Calculated properties

According to PBEsol, PbHf$_2$W$_2$S$_6$ [#123] has an average DOS within approximately ±0.4 eV of the Fermi level of 0.341 states/eV per atom.
According to MACE-MPA-0 (machine-learned potential), Ga$_3$PSb$_2$ [#44] ((010) in-plane biaxial strain of -3.6%) (remark: without LO-TO splitting) has a maximum zone-center phonon frequency (no LO-TO splitting) of 353 cm⁻¹.
According to revPBE, PbSrTi$_2$O$_6$ [#225] (with the lattice vectors of BaSrTi$_2$O$_6$) has a calculated E$_{gap}$ of 1.98 eV. Measurements on Pb0.5Sr0.5TiO3 (alloy) find an optical gap of 3.55 eV (film).
At the rSCAN level, fluorite-type ruthenium(IV) oxide (3 GPa) (remark: doubtful: it includes the strain energy of another functional's geometry) shows an enthalpy difference with respect to the rutile structure of 134.2 meV/atom.
According to PET-OMAD-S (machine-learned potential), MgZn2O3 [Imm2] (-1.6% biaxial strain in the (001) plane) has a cell volume per atom of 11.7 Å^3/atom.
According to PBEsol, Hg4STe3 [Pmm2] (remark: without LO-TO splitting) has a maximum zone-center phonon frequency (no LO-TO splitting) of 231 cm⁻¹.
According to PBEsol, ordered AuIn$_{0.5}$Ga$_{0.5}$O$_2$ [#12] (-2% uniaxial deformation along [001]) has an average DOS within approximately ±0.2 eV of the Fermi level of 0.133 states/eV per atom, a strain energy of 2.732 meV/atom and an applied uniaxial stress (σ > 0 for tension) of -3.150 GPa.
According to GFN1-xTB (tight binding), ordered Ge$_{0.1875}$Si$_{0.8125}$ [#6] ((001) in-plane biaxial strain of +1.5%) has a conduction-band effective mass of 0.33 m_e.
According to PBEsol, BaTi$_2$O$_5$ (barium dititanate) [#5] ((100) in-plane biaxial strain of -2.4%) has a cell volume per atom of 12.2 Å^3/atom. As measured, unstrained BaTi2O5 (C2) has a volume of 12.70 Å³/atom (293 K, diffraction).
According to LDA, ZrTi [Pm-3m] (at 15 GPa) has an average DOS within approximately ±0.2 eV of the Fermi level of 1.661 states/eV per atom and an avg. Fermi velocity v$_F$ of 3.774 10⁵ m/s.
At the r2SCAN level, a sheet of WMoSe4 shows a length of lattice vector a of 3.319 Å, a lattice parameter b of 5.749 Å, an average nearest-neighbor distance of 2.532 Å, a thickness between the outermost atoms of 3.320 Å, a smallest first-neighbour distance of molybdenum of 2.533 Å and a longest Mo–X distance (X = first-shell neighbor) of 2.539 Å.
According to optB88-vdW, NbWMo2Se8 [Imm2] has an E$_f$ of -0.68 eV/atom.